Simulation summary

According to HSE, 211 MAX phase Ta2AlC has an electronic density of states near the Fermi level (within about 0.2 eV) of 0.281 states/eV per atom, a G_VRH of 128.8 GPa, a VRH-averaged elastic modulus E of 320.0 GPa, a C11 of 355.0 GPa, a C12 of 142.2 GPa and a C13 of 129.5 GPa. In experiments on it, the shear modulus is 121 GPa (211 MAX phase) and the Young's modulus is 292 GPa (polycrystal, experiment). According to DFT-LDA, monoclinic As4SSe5 in C2/m has an electronic density of states near the Fermi level (within about 0.2 eV) of 0.164 states/eV per atom. At the GGA-PBEsol level, trigonal NiAgPd2Sn2 in P3m1 shows an electronic density of states near the Fermi level (within about 0.2 eV) of 0.332 states/eV per atom. According to MS1, rhombohedral V3Cr3Ge2 in R32 has an electronic density of states near the Fermi level (within about 0.2 eV) of 0.496 states/eV per atom. At the rVV10 level, monoclinic MnGeTe4 in C2/m shows an electronic density of states near the Fermi level (within about 0.2 eV) of 0.623 states/eV per atom, a spin polarization near the Fermi level of 5.00 %, a G_VRH of 13.02 GPa, a VRH-averaged elastic modulus E of 35.33 GPa, a max. atomic spin moment ms of 2.892 μ_B and a Voigt-Reuss-Hill Poisson ratio ν_VRH of 0.357. According to r²SCAN, Cu2CdGeSe2Te2 in Fmm2 (-0.8% uniaxial strain along [100]) has an electronic density of states near the Fermi level (within about 0.2 eV) of 0.025 states/eV per atom, an E_strain of 0.365 meV/atom and a σ (uniaxial, tension positive) of -0.544 GPa. According to r2SCAN+SOC, tetragonal InY2Pd3 in P4/mmm (remark: doubtful: the k-mesh, or the interpolation on it, may be too coarse) has an electronic density of states near the Fermi level (within about 0.2 eV) of 0.500 states/eV per atom. At the GGA-PBEsol level, trigonal InAl3As2Bi2 in P3m1 (keeping the InAl3As2Sb2 lattice) shows an electronic density of states near the Fermi level (within about 0.2 eV) of 0.153 states/eV per atom. According to r²SCAN, tetragonal CrCoCuCd in P4/nmm has an electronic density of states near the Fermi level (within about 0.2 eV) of 0.848 states/eV per atom, a spin polarization near the Fermi level of 44.57 % and a max. atomic spin moment ms of 2.929 μ_B. According to r2SCAN+SOC, orthorhombic La4AsPTe2 in Pmm2 has an electronic density of states near the Fermi level (within about 0.2 eV) of 0.362 states/eV per atom. According to r2SCAN+SOC, orthorhombic SrLi2Pt in Cmcm has an electronic density of states near the Fermi level (within about 0.2 eV) of 0.287 states/eV per atom. According to r²SCAN, hexagonal Mg2ZnAl in P6_3/mmc has an electronic density of states near the Fermi level (within about 0.2 eV) of 0.300 states/eV per atom.